Sr₂TeF₂ (I4/mmm, tetragonal) by DFT-HSE06 => calculated band gap 3.12 eV
CaFe2O4-type SrY₂O₄ by DFT-HSE06 => calculated band gap 5.30 eV; vs experiment: band gap = 6.1 eV (vacuum-ultraviolet reflectance)